DFT results

We ran PBEsol on LaCoAl2 in Cmmm, no. 65 (+1% biaxial strain in the (001) plane) and found that its average volume per atom is 19.9 Å^3/atom.

We ran PBE on CoNiSi2 in P21, no. 4 (+3% uniaxial strain along [001]) and found that its lattice constant a is 4.416 Å, its lattice constant b is 4.424 Å, its lattice parameter c is 4.602 Å, its density is 6.420 g/cm³, its ⟨d_NN⟩ is 2.341 Å and its shortest Ni–X distance (X in the first shell) is 2.354 Å.

We ran PET-OMat-S (machine-learned potential) on FeNi3B4 in Pm, no. 6 and found that its polycrystalline shear modulus in the Voigt-Reuss-Hill approximation is 121.1 GPa and its aggregate Young's modulus Y (VRH) is 315.0 GPa.

When Rb2EuNb2O7 in I4/mmm, no. 139 is calculated with PBE+U, the magnetic moment per atom is 0.00 μ_B/atom.

When InAlN2 in R3m, no. 160 is calculated with PBEsol, the average volume per atom is 12.9 Å^3/atom.

We ran MACE-MPA-0 (machine-learned potential) on IrPt3Si4 in Pm, no. 6 (-1.5% biaxial strain in the (001) plane) and found that its strain energy per atom is 6.528 meV/atom and its direction-averaged in-plane stress σ_ip (positive for tension) is -4.738 GPa.

We ran RPBE on LaScAl2O6 in Fm-3m, no. 225 and found that its ΔE_f is -2.80 eV per atom.

We ran PBE+U on Mn2PCl in R-3m, no. 166 (at 3 GPa) and found that its largest local magnetic moment (spin contribution) is 4.292 μ_B.

When Mg2Cd4Se3Te3 in P3m1, no. 156 (-0.8% uniaxial strain along [11-20]) is calculated with r2SCAN (remark: doubtful: the differences between the cells may be largely numerical noise or rounding), the harmonic average of the effective mass of holes over crystal directions is 0.339 m₀.

We ran PBE+D3+SOC on AgCu5I6 in Pm, no. 6 (+1.5% uniaxial strain along [010]) and found that its harmonic average of the effective mass of holes over crystal directions is 0.422 m₀.

We ran HSE06+D3(BJ)-ATM on TiSiO4 in C2, no. 5 (+2% biaxial strain in the (001) plane) and found that its calculated minimum direct energy gap is 5.488 eV.

We ran PBEsol on Tl2Ge2Cl3Br3 in P-4m2 (at 1.5 GPa) and found that its volumetric change is -4.405 %.

When unstrained PtAl2 (Fm-3m) is measured, the volume is 17.20 Å³/atom (diffraction). We ran MEAM (force field) on fluorite-type PtAl2 in Fm-3m, no. 225 (-1% biaxial strain in the (001) plane) and found that its average volume per atom is 18.7 Å^3/atom.

When an isolated sheet of VFeCl6 is calculated with revPBE, the magnetic moment per atom is 0.38 μ_B/atom.

Measurements on Ni2MnIn (Fm-3m) find a saturation moment per atom of 1.11 μB (L2_1). When Ni2MnIn in Fm-3m is calculated with r2SCAN, the magnetic moment per atom is 1.22 μ_B/atom.

In the lab, unstrained HgSe (F-43m) shows a highest zone-centre phonon of 133 cm⁻¹ (90 K, Raman scattering). We ran PET-MAD-S 1.6+D3(BJ) (machine-learned potential) on cinnabar-type HgSe in P3221, no. 154 (+1.5% biaxial strain in the (0001) plane) (remark: without LO-TO splitting) and found that its highest optical phonon frequency at Γ is 227 cm^-1.

When Si (Fd-3m) is measured, the Poisson's ratio is 0.23 (substrate, approximate), the longitudinal speed of sound is 9.2 km/s and the transverse speed of sound is 5.34 km/s. When Si (cubic, Fd-3m) is measured, the Knoop hardness is 1150 kgf/mm², or 11.28 GPa (298 K). When 4H-Si is calculated with r2SCAN, the second-order elastic constant C33 is 219.3 GPa, the second-order elastic constant C44 is 57.72 GPa, the Poisson's ratio (Voigt–Reuss–Hill average) is 0.216, the H_V (empirical estimate) is 10.32 GPa, the aggregate compressional wave velocity V_P is 9.020 km/s and the v_t (polycrystal) is 5.429 km/s.

When In2GaAlS6 in R3 is calculated with MACE-MPA-0 (machine-learned potential), the lowest zone-center optical phonon frequency (negative if imaginary) is 56.29 cm^-1.

When AgLiSb2F12 in R-3m, no. 166 is calculated with HSE06@PBE, the calculated minimum direct energy gap is 3.849 eV.

We ran rev-vdW-DF2 on TiMo3Se4Te4 in Pm (+2.4% biaxial strain in the (001) plane) and found that its average volume per atom is 23.9 Å^3/atom.

When Ge2Sn in P3m1, no. 156 (-1.5% biaxial strain in the (0001) plane) is calculated with PET-MAD-S 1.6 (machine-learned potential), the average volume per atom is 26.5 Å^3/atom.

When unstrained LaAlO3 (Pm-3m) is measured, the volume is 11.08 Å³/atom (diffraction). When cubic LaAlO3 in Pm-3m, no. 221 (+2% biaxial strain in the (111) plane) is calculated with PET-OMat-S (machine-learned potential), the average volume per atom is 11.4 Å^3/atom.

When Na3As-type Na3Sb (+0.75% biaxial strain in the (0001) plane) is calculated with WC, the harmonic average of the effective mass of holes over crystal directions is 0.186 m₀, the strain energy per atom is 0.583 meV/atom and the direction-averaged in-plane stress σ_ip (positive for tension) is 0.409 GPa.

When orthorhombic BaBr2 in Pnma is calculated with PBEsol+D3, the lowest zone-center optical phonon frequency (negative if imaginary) is 31.77 cm^-1.

We ran SevenNet-l3i5 (machine-learned potential) on Al in Im-3m and found that its energy relative to fcc is 64.09 meV/atom.

When a sheet of NiOCl is calculated with PBEsol, the E_vac − E_F is 5.98 eV.

When AlTaO4 in C2/m, no. 12 is calculated with PBE0@PBE, the calculated band-gap energy is 6.67 eV.

We ran r2SCAN on Bi2RuFeO6 in R3, no. 146 (+0.8% uniaxial strain along [0001]) and found that its average volume per atom is 12.6 Å^3/atom.

We ran PBE on In3Na5O4 in Pmm2, no. 25 (-0.5% uniaxial strain along [010]) (remark: doubtful) and found that its density of states within about 0.4 eV of the Fermi energy is 0.127 states/eV per atom.

When corundum-type V2O3 (+1% uniaxial strain along [1-100]) is calculated with PBE, the magnetic moment per atom is 0.00 μ_B/atom.

We ran PBE+D3(BJ) on Li2GeS3 in Cc, no. 9 (+1.12% shear strain between [001] and [010]) (remark: doubtful) and found that its electron effective mass m* is 0.63 m₀.

We ran MACE-MPA-0+D3(BJ) (machine-learned potential) on Mg5Zn2O7 in C2/m and found that its lowest zone-center optical phonon frequency (negative if imaginary) is 128.4 cm^-1.